Simulation summary

Within MACE-MPA-0 (machine-learned potential), orthorhombic Ca₃InGa (space group Cmcm) is found to have an atomic volume of 30 Å³/atom. LuSc5Hf2N8 (space group Immm) was studied in PET-OMat-S (machine-learned potential), where its atomic volume equals 12 Å³/atom. monoclinic Ca₂Sc₂AlSe₆ (space group C2/m) was studied in hybrid DFT (HSE06), where its atomic volume equals 24 Å³/atom. Within DFT (PBEsol), tetragonal Y₂Ni₂Sn (space group P4/mbm) is found to have an atomic volume of 19 Å³/atom. Within DFT (PBEsol), triclinic CuHg₂BSeS₃ (space group P1) is found to have an atomic volume of 20 Å³/atom. hexagonal silver(I) fluoride (AgF) (space group P6₃/mmc) was studied in DFT (PBEsol), where its atomic volume equals 14 Å³/atom. As measured, AgF (Fm-3m) has a volume of 14.89 Å³/atom (diffraction). Within DFT (r2SCAN), HgZn2S3 (space group P21) is found to have an atomic volume of 22 Å³/atom. Within r²SCAN+rVV10, orthorhombic-II hafnia is found to have an atomic volume of 10 Å³/atom. When HfO2 (P21/c) is measured, the volume is 11.53 Å³/atom (diffraction). Within DFT (r2SCAN), orthorhombic AgCu (space group Cmmm) is found to have an atomic volume of 14 Å³/atom. Within r²SCAN+rVV10, D019 WIr3 (space group P63/mmc) is found to have an atomic volume of 14 Å³/atom. In the lab, WIr3 (P63/mmc) shows a volume of 14.35 Å³/atom (diffraction). Mg8SbAs3N2 (space group Amm2) was studied in DFT (r2SCAN), where its atomic volume equals 17 Å³/atom. monoclinic NbMo₄WCN₅ (space group Pm) was studied in DFT (PBEsol), where its atomic volume equals 10 Å³/atom. Cu3Au-type Pt₃Sn was studied in DFT (r2SCAN), where its atomic volume equals 16 Å³/atom. Experimentally, Pt3Sn (Pm-3m) has a volume of 16.00 Å³/atom (diffraction). Nb2In (space group P21/m) was studied in DFT (PBEsol) (remark: doubtful: it relaxed to a cell whose proportions differ from the given one's by over 8%), where its atomic volume equals 19 Å³/atom. Within DFT (PBEsol), tetragonal IrPtNi₂Al₄ (space group I4mm) is found to have an atomic volume of 13 Å³/atom. Within DFT (r2SCAN), Cs3TcO4 (space group I-42m) is found to have an atomic volume of 24 Å³/atom.